First-principles data

We ran LDA on the (001) surface of K2MnF4 in I4/mmm (6.6 Å film) and found that its largest spin moment on one atom is 4.851 μB.

We ran PBE on the monoclinic CsVAs2Te7 (100) surface in C2 (10.6 Å film) and found that its largest spin moment on one atom is 1.220 μB.

When cubic Cs2CuF6 in Fm-3m is calculated with LDA, the largest spin moment on one atom is 0.433 μB.

We ran PBEsol on cobalt replacing nickel (site 1 of 2) in rhombohedral MnNi2TiO6 in R3 (1 in 8) and found that its largest spin moment on one atom is 2.386 μB.

We ran PBE on monoclinic BaCuB2O5 in C2 and found that its largest spin moment on one atom is 0.590 μB.

When molybdenum replacing tantalum in rhombohedral ordered LiTa0.5Nb0.5O3 in R3 (1 in 4) is calculated with PBEsol (remark: doubtful), the largest spin moment on one atom is 0.364 μB.

We ran PBE on the (0001) facet of trigonal praseodymium(III) oxide (Pr2O3) in P-3m1 (5.9 Å film) and found that its largest spin moment on one atom is 2.078 μB.

We ran r2SCAN on the orthorhombic MnCoF4 (100) surface in Cmmm (6.7 Å film) (remark: not the ground state) and found that its largest spin moment on one atom is 4.090 μB.

When the (001) surface of CrB in Cmcm (10.1 Å film) is calculated with PBEsol (remark: doubtful: differences from other cells or methods may come from unequal k-meshes, smearings or other settings), the largest spin moment on one atom is 1.013 μB.

We ran PBE on monoclinic NaCoZr2F11 in C2/m and found that its largest spin moment on one atom is 2.722 μB.

When a neutral missing aluminum atom (site 2 of 2) in monoclinic GaAl2BAs4 in Cm (32-atom cell) is calculated with WC, the largest spin moment on one atom is 0.413 μB.

When triclinic MnAlO3 in P-1 is calculated with PBE+U, the largest spin moment on one atom is 3.789 μB.

When hexagonal TiMo3C4 in P-6m2 is calculated with HSEsol, the largest spin moment on one atom is 0.451 μB.

We ran revTPSS on D03 trimanganese silicide and found that its largest spin moment on one atom is 1.678 μB. In the lab, Mn3Si (Fm-3m) shows an ordered moment of 1.72 μB (D0_3, for Mn, 4.2 K, C site).

We ran vdW-DF-cx on rhombohedral MnBi2Te4 in R-3m and found that its largest spin moment on one atom is 4.337 μB. Experiment gives it an ordered moment of 4.04 μB (for Mn, 10 K, neutron powder diffraction).

When hexagonal Ba2Mn2Bi2O in P63/mmc is calculated with HSE06 (remark: not the ground state), the largest spin moment on one atom is 3.849 μB.